First-principles data

CdTlFBr2 (#11) by HSE06 (remark: doubtful: it includes the strain energy of another functional's geometry) => formation energy per atom -1.37 eV/atom
CuAuNa2Te2 (#187) by PBEsol => compression modulus 36 GPa
TaCrC (P3m1) by MACE-MPA-0 (machine-learned potential) => formation energy per atom -0.30 eV/atom
ZrTe (#129), +1.2% biaxial strain in the (001) plane by TPSS => calculated VBM–CBM gap 0.00 eV
NbSc2B6 (#191) by LDA (VWN) => calculated VBM–CBM gap 0.00 eV
Cu2CaSi (#166) by HSE06 => formation energy per atom -0.30 eV/atom
ThCa2S4 (#65), -4.5% uniaxial strain along [001] by r2SCAN+D3(BJ)-ATM => wavenumber of the lowest-lying optical phonon at the Brillouin zone centre (negative if imaginary) 63.51 cm⁻¹, ε∞ (isotropic average) 4.620, static refractive index n(0) averaged over directions 2.150
Sr4MgAg (P4/mmm) by MACE-MPA-0 (machine-learned potential) => compression modulus 18 GPa
ordered Hg0.5Zn0.5SnP2 (#82) by r2SCAN => wavenumber of the lowest-lying optical phonon at the Brillouin zone centre (negative if imaginary) 54.26 cm⁻¹
AgNaF6 (#166), at 1.5 GPa by PBEsol => volume 12.8 A^3/atom
Ag2Ca (#74), +1.5% biaxial strain in the (010) plane by HSE06 => volume 24.4 A^3/atom; vs observed: unstrained Ag2Ca (Imma): volume 23.05 Å³/atom (diffraction)
fluorite-type Al2Pt by rVV10+SOC => wavenumber of the lowest-lying optical phonon at the Brillouin zone centre (negative if imaginary) 225.8 cm⁻¹